Compound  Space group  Case  Functional  Remark  Calculated band gap [eV]  observed
Br1 H4 I1 Li1 Na1 O2  No. 6  pressure: 8 GPa  DD-r2SCANH  -  6.9  -
F3 O1 W1  No. 63  biaxially strained by +2.4% in the (100) plane  optB88-vdW  -  0.0  -
Cl1 La1 S1  No. 62  -  r²SCAN  -  2.2  -
Ni2InF8  C2/m  -  r2SCAN+rVV10  not the ground state  0.0  -
3R-WSe2  -  -  DD-r2SCANH+SOC  -  1.4  WSe2 (P63/mmc): band gap 1.35 eV (295 K, optical absorption and photoresponse)
chalcopyrite MgGeAs2  -  pressure: 2 GPa  HISS+SOC  -  2.0  -
Zr6WPt  I4/mmm  -2.4% uniaxial strain along [110]  vdW-DF-cx  -  0.0  -
Ag5BrI4  I4/mmm  on the lattice of Na5BrI4  GGA-PBEsol  -  0.7  -
Ge1 In1 Y2  No. 38  constrained to the La2InGe lattice  HSE  -  0.0  -
Mg2Zr2Al  I4/mmm  -  rev-vdW-DF2  -  0.0  -
In2Al2AsSb3  Pmm2  -  rev-vdW-DF2  -  0.2  -
Co1 Cu8  No. 139  -  r2SCAN+rVV10  -  0.0  -